According to GGA-PBEsol, Rh2Sb (Fm-3m) has a volume per atom of 17.8 Å^3/atom. In experiments on Rh2Sb (Pnma), the volume is 15.89 Å³/atom (diffraction).

According to MACE-MPA-0 (machine-learned potential), BiPtY (F-43m) has a volume per atom of 25.5 Å^3/atom.